Calculated properties

Formula, Space group, Case, experiment, Functional, Remark, Result
orthorhombic LaGaO3, Pnma, -, "a = 5.493 Å (powder XRD, on the paper's own axes)", DFT (PBEsol), -, cell parameter a 5.503 Å; lattice parameter b 7.774 Å; lattice constant c 5.502 Å
rock-salt cadmium monoxide, -, -, cohesive energy 3.2 eV per atom (rocksalt), r2SCAN meta-GGA, -, cohesive energy per atom 3.21 eV per atom
hexagonal La5Ge3, P6_3/mcm, -, -, DFT (PBE), -, magnetic moment 0.0 Bohr magnetons per atom
cubic gallium mononitride, -, -, GaN (P63mc): volume 11.52 Å³/atom (diffraction), LAK, -, volume 12 Å3/atom
Nb, Im-3m, -, bulk modulus 170 GPa (bcc), "PET-OMat, Reuss's bound at 300 K, on a structure that the potential relaxed and DFT didn't", -, bulk modulus 166 GPa
B3 beryllium monosulfide, -, on the r2SCAN structure, band gap 5.5 eV, r²SCAN0, -, calculated bandgap energy 5.1 eV
Cr2N, P-31m, -, "a = 4.76, c = 4.438 Å (hexagonal)", PBE+D3, -, cell parameter a 4.735 Å; lattice constant c 4.385 Å
rutile-type iridium(IV) oxide, -, -, "formation enthalpy -249.4 kJ/mol (tetragonal, 298 K)", revPBE, -, formation energy from the elements -0.6 eV per atom
chlorargyrite (silver monochloride), -, on the r2SCAN structure, electronic permittivity 4 (table mostly at 300 K), DFT (PBEsol), on the structure from r²SCAN, ion-clamped dielectric constant 5.33
tetragonal Na2ZnGe2Se6, I4/mcm, -, -, HSE06 hybrid DFT, -, formation energy from the elements -0.7 eV per atom
NbMn2 Laves phase, -, -, -, AM05, -, volume 13 Å3/atom
Sr3Ga3TaSi2O14, P321, -, "a = 8.293, c = 5.077 Å (single crystal, single-crystal X-ray diffraction)", RPBE, -, cell parameter a 8.514 Å; lattice constant c 5.175 Å
monoclinic gallium monotelluride, -, on the r2SCAN+rVV10 structure, band gap 1.66 eV (298 K), B3LYP, it relaxed far from the starting structure, calculated direct band gap 2.02 eV
BaLa2In2S7, Pbam, -, -, vdW-DF-cx, -, formation energy from the elements -1.7 eV per atom
hexagonal Ti3GeC2, P6_3/mmc, -, "a = 3.077, c = 17.76 Å (Ti3SiC2 type)", BEEF-vdW, -, cell parameter a 3.098 Å; lattice constant c 17.887 Å
Ti3SiC2, P63/mmc, -, "Debye temperature 784 K (312 MAX phase, from elastic constants)", PBE0, -, Debye temperature (ΘD) 856 K